| crystal | symmetry | system | functional | remark | result | measured |
|---|---|---|---|---|---|---|
| Ca5TaSb3O15 | P3m1, No. 156 | - | r2SCAN | - | formation energy from the elements -2.55 eV/atom | - |
| Ta2PtAl3 | R-3m | - | PBEsol+SOC | - | electronic DOS in a window of about ±0.2 eV centered on the Fermi energy 0.448 states/eV per atom | - |
| CaPb2Te3 | P-3m1 | - | PBEsol | - | bulk elastic modulus 44 GPa | - |
| VCuTe2 | P2_1/m, No. 11 | magnetic moments in a 90° spiral | HSE06 | - | total magnetic moment per atom 0.00 μB/atom | - |
| Li2MnSnSe4 | I-4, No. 82 | (110)-plane biaxial strain: -1.5% | PET-OMat-S (machine-learned potential) | - | volume 25.6 Å³ per atom | - |
| RbMgAuTe2 | I-4m2, No. 119 | - | r2SCAN | - | formation energy from the elements -0.87 eV/atom | - |
| Li2PbSnS2Se2 | P-42m, No. 111 | ordered P2 structure with 67% unlike-atom pairs | PBEsol | - | energy relative to the ordered C2 structure 9.097 meV atom⁻¹ | - |
| FeNi5 | P4/mmm | +3% biaxial strain in the (001) plane | r2SCAN | - | total magnetic moment per atom 1.07 μB/atom | - |
| bismuth antimonide (BiSb) | R3m, No. 160 | - | BEEF-vdW | - | shear modulus (VRH average) 14.56 GPa; E_Hill 36.89 GPa; C11 68.99 GPa; C12 20.93 GPa; C13 17.04 GPa; C33 23.89 GPa | - |
| Cu3AsS4 | Pc, No. 7 | - | WC | doubtful: it includes the strain energy of another functional's geometry | energy relative to the ordered Pmn21 structure 41.51 meV atom⁻¹ | - |
| CrAu2 | I4/mmm, No. 139 | under uniaxial strain of +2.4% in the [001] direction | LDA | - | volume 15.7 Å³ per atom | - |
| Ba2AlAgO4 | P4/mmm, No. 123 | - | PBEsol | - | ε_s 15.8 | - |
| Fe2ZnAl | I4/mmm, No. 139 | FM ordering | BEEF-vdW | - | formation energy from the elements -0.12 eV/atom | - |
| NiRu2Cu5 | Pmmm | - | r2SCAN | - | formation energy from the elements 0.21 eV/atom | - |
| calcium molybdenum oxide (CaMoO4) | P4/nbm, No. 125 | - | vdW-DF2 | - | theoretical direct band gap 2.846 eV | CaMoO4 (tetragonal scheelite, I41/a): band gap 3.79 eV (powder, UV-vis diffuse reflectance) |
| elemental sulfur (S) | I4/mmm, No. 139 | - | r2SCAN+D3(BJ) | - | length of lattice vector a 3.049 angstrom; c lattice constant 9.493 angstrom; density 2.414 g/cm3; average nearest-neighbor distance 1.879 angstrom | S (rhombic α, Fddd): density 2.07 g/cm³ (293 K) |
| HfSi3C2Ge2 | P-4m2, No. 115 | - | PBEsol | - | electronic DOS in a window of about ±0.2 eV centered on the Fermi energy 0.357 states/eV per atom | - |
| PdCu | R-3m, No. 166 | P = 9 GPa | PET-OMat-S (machine-learned potential) | - | volume 13.0 Å³ per atom | PdCu (Pm-3m) at ambient pressure: volume 13.34 Å³/atom (diffraction) |
| PtNi7 | P-6m2, No. 187 | (0001)-plane biaxial strain: -2.4% | PBEsol | - | total magnetic moment per atom 0.60 μB/atom | - |
| silicon tetrahydride (SiH4) | I-43m, No. 217 | - | HSE06+D3 | - | density 0.754 g/cm3; average nearest-neighbor distance 1.481 angstrom; average nearest-neighbor distance at the 4-coordinate Si site 1.481 angstrom | - |
| Co2AgCu2 | R-3m, No. 166 | - | PBEsol | - | electronic DOS in a window of about ±0.2 eV centered on the Fermi energy 0.926 states/eV per atom; spin polarization ratio near the Fermi energy -65.16 %; highest spin moment of any atom 1.626 μ_B | - |
| As4Te5 | P2_1/m, No. 11 | - | HSE06+D3 | - | shortest As–neighbor distance in the first coordination shell 2.496 angstrom; longest center-to-vertex distance in the As coordination polyhedron 2.628 angstrom | - |
| CaRhCoP2 | I-4m2, No. 119 | P = 4 GPa | r2SCAN | - | volume 14.5 Å³ per atom | - |
| Ta3NbO6 | P-1 | +2.4% uniaxial strain along [100], other dimensions held | PBEsol | doubtful | electron effective mass 2.05 mₑ | - |